Simulation summary

HSE06@PBE predicts that the (11-20) surface of InAl2N3 in P3m1 (4.9 Å film) has an electron affinity of 4.07 eV.
AM05 gives PtRh3 in Pm-3m (remark: doubtful: it includes the strain energy of another functional's geometry) a formation energy of -0.01 eV per atom.
DFT-PBEsol gives the point defect S_P in MoP in P-6m2 (25% S-doped) a density of states within about 0.4 eV of the Fermi level of 0.410 states/eV per atom.
MACE-MPA-0+D3(BJ) (machine-learned potential) gives BiSbSTe2 in R3m a shear modulus (Hill average) of 18.48 GPa, a Young's modulus (Hill average) of 48.66 GPa, an elastic constant C11 of 74.99 GPa, an elastic constant C12 of 29.37 GPa, an elastic constant C13 of 34.70 GPa and an elastic constant C33 of 53.30 GPa.
DFT (LDA) gives a neutral Mo interstitial in TaMo2ReS8 in Pmm2 (24-atom cell) a largest spin moment on one atom of 0.000 μB.
MACE-MPA-0 (machine-learned potential) gives NbYO4 in P21 a bulk modulus of 129 GPa.
DFT-PBEsol gives ScLa3O6 in R3 a density of 6.031 g/cm³, a mean distance to the nearest neighbour of 2.206 Å, a lattice constant a of 5.977 Å, a lattice constant c of 14.89 Å and a mean distance from La to its 6 nearest neighbours of 2.427 Å.
DFT-PBE predicts that SnPb4Se4Te in Cm has a calculated gap between filled and empty levels of 0.135 eV and a calculated widest gap near the Fermi level of 0.253 eV. Experimentally, SnPb4Se4Te (alloy, Fm-3m) has a band gap of 0.14 eV (300 K, handbook value).
DFT-PBEsol gives the (001) surface of WGe2 in I4/mmm (16.4 Å film) a work function of 4.52 eV.
WC predicts that WP in P-6m2 has a density of states within about 0.4 eV of the Fermi level of 0.385 states/eV per atom.
DFT-PBE gives GaRu2P in P21 a volume of 14.0 Å³ per atom.
SevenNet-l3i5 (machine-learned potential) predicts that NaTaS3 in Pm-3m has a volume of 22.5 Å³ per atom.